Compound, Symmetry, Functional, Volume [Å^3/atom], observed
SnO2, "I-42d, #122", rev-vdW-DF2, 21.7, SnO2 (P42/mnm): volume 11.97 Å³/atom (diffraction)
InAl3N3Sb, "Cm, #8", HSE, 16.2, -